According to r²SCAN+rVV10, spinel Cr2CdS4 in Fd-3m has a net moment of 0.86 μB per atom. As measured, it has a net moment of 0.857 μB/atom (at 2 K, by SQUID magnetometry, on a single crystal).
At the DFT-PBEsol level, PbTi3 in P63/mmc shows a lattice constant a of 5.904 Å, a lattice constant c of 4.745 Å, a density of 8.135 g/cm³, a mean distance to the nearest neighbour of 2.879 Å and a shortest distance between two atoms of 2.854 Å.
At the DFT-PBE level, a two-dimensional crystal of GaS shows an ionization potential of 6.24 eV.
At the DFT (LDA) level, a Se-on-I substitution in KIF4 in Fmmm (1 in 4) shows a substitution energy of 0.85 eV.
According to DFT (LDA), a two-dimensional crystal of MoWSe2Te2 in Cm (2 layers) has an ionization potential of 5.13 eV.
At the DFT-PBE level, a Ga-on-Si substitution (next to 2 Si and 2 Sn) in ordered Si0.5Ge0.25Sn0.25 in Pmm2 (under -2.4% of biaxial strain in the (001) plane ({001} on the underlying tetragonal axes), 1 in 16) shows a lattice constant a of 3.997 Å, a lattice constant b of 4.023 Å, a lattice constant c of 5.996 Å, a mean distance from the doped site to its 4 nearest neighbours of 2.507 Å and a change in volume per atom of 0.441 %.
At the DFT-PBE level, the (110) facet of Ti2FeS2Se2 in C2/m (9.7 Å film) (remark: doubtful) shows a calculated band gap of 0.00 eV.
According to DFT-PBEsol, ordered GeS1.5Se0.5 in P1 has a highest zone-centre vibration of the computed cell of 393.2 cm⁻¹.
According to DFT-PBE, a neutral Si-site vacancy (site 4 of 4) in SnGeSi4N8 in Pm (28-atom cell) has a calculated widest gap near the Fermi level of 1.363 eV and a calculated gap between filled and empty levels of 0.000 eV.
At the DFT-PBE level, a two-dimensional crystal of MoWTe3S shows an energy of mixing from WMoS4 and WMoTe4 as such sheets of 20.54 meV/atom.
At the RPBE+D3 level, the (10-10) facet of wurtzite GaAs in P63mc (3.4 Å film) (remark: doubtful: it includes the strain energy of another functional's geometry) shows a surface energy of 0.60 J/m². When GaAs (F-43m) is measured, the surface energy is 0.76 J/m² ((110) face, fracture surface energy).
At the PET-OMat-S (machine-learned potential) level, Cu3Ir in Pm-3m shows an energy of formation of 0.11 eV per atom.
At the DFT-PBEsol level, the (110) facet of Sn4Pb2Se3Te3 in P2/m (3.8 Å film) shows an ionization potential of 4.45 eV.
At the DFT (r2SCAN) level, Cu2Co in I4/mmm shows a net moment of 0.57 μB per atom.
According to DFT-PBE, the (11-20) facet of PdIr in R-3m (9.5 Å film) has a density of states within about 0.2 eV of the Fermi level of 1.601 states/eV per atom.
According to PBE+D3(BJ), TlLuAsCl in R3m has a calculated band gap of 1.74 eV.
At the rev-vdW-DF2 level, the (001) surface of WMo2 in Fmmm (20.2 Å film) shows a calculated band gap of 0.00 eV.
At the DFT-PBEsol level, a neutral Si-site vacancy (next to 3 Si and 1 Sn) in Si3Ge2Sn in P3m1 (24-atom cell) shows a density of states within about 0.4 eV of the Fermi level of 0.275 states/eV per atom.
At the PBE+D4 level, a two-dimensional crystal of Bi2Sb2Se3Te3 in Pm (2 layers) (remark: doubtful) shows an ionization potential of 4.74 eV.
According to EAM (force field), the (110) surface of Fe4CoPt5 in P4/mmm (7.6 Å film) has a surface energy of 2.65 J/m².
At the WC level, the (100) facet of t-HfO2 (10.8 Å film) shows a calculated band gap of 3.71 eV. Measurements on bulk HfO2 (amorphous) find a band gap of 5.7 eV (electron energy loss spectroscopy).
According to DFT-PBEsol, CdZn2F2Br4 in I4/mmm has a hole mass (harmonic mean over directions) of 0.894 m_e, a shear modulus (Hill average) of 15.28 GPa, a Young's modulus (Hill average) of 40.36 GPa, an elastic constant C11 of 59.64 GPa, an elastic constant C12 of 23.45 GPa and an elastic constant C13 of 15.96 GPa.
At the DFT (r2SCAN) level, a two-dimensional crystal of MoWSe3Te in C2/m (2 layers) shows an electron affinity of 3.64 eV.
According to DFT-PBE, Cu3Au-type Ir3Ta has a calculated band gap of 0.00 eV.
According to DFT (r2SCAN), a neutral Hg-site vacancy in Hg2K in Imma (24-atom cell) has a mean outward shift of the defect site's first shell of neighbours of -0.016 Å and a largest shift of a host atom of 0.079 Å.
At the PBE+D3(BJ) level, MoSnS4 in Cm shows a lattice constant a of 11.38 Å, a lattice constant b of 3.354 Å, a lattice constant c of 6.242 Å, a density of 4.864 g/cm³, a mean distance to the nearest neighbour of 2.440 Å and a β of the conventional cell of 100.6 °.
According to DFT-PBE, the (11-20) facet of WC-type ZrS (8.6 Å film) has a work function of 3.50 eV.
According to DFT (r2SCAN), a Cr-on-Sn substitution in vacancy-ordered double perovskite SnCs2Cl6 in Fm-3m (1 in 4) has a lattice constant a of 10.43 Å, a mean distance from the doped site to its 6 nearest neighbours of 2.307 Å and a change in volume per atom of -1.548 %.
At the r²SCAN+rVV10 level, a neutral Te-site vacancy (site 5 of 5) in Mo4S2SeTe5 in Pm (24-atom cell, from the pure elements) (remark: doubtful: it includes the strain energy of another functional's geometry) shows a defect formation energy of 2.77 eV.
According to GLLB-SC, a two-dimensional crystal of PtSnS2Se2 in Pm (2 layers) has a hole mass (harmonic mean over directions) of 0.527 m_e.
At the DFT (r2SCAN) level, Sn3GeSi8 in P1 (remark: doubtful: it includes the strain energy of another functional's geometry) shows an energy of formation of 0.09 eV per atom.
According to DFT-PBEsol, a neutral Sb-site vacancy in GaAlIn2As3Sb in Pm (32-atom cell, from the pure elements) (remark: doubtful: it includes the strain energy of another functional's geometry) has a defect formation energy of 1.82 eV.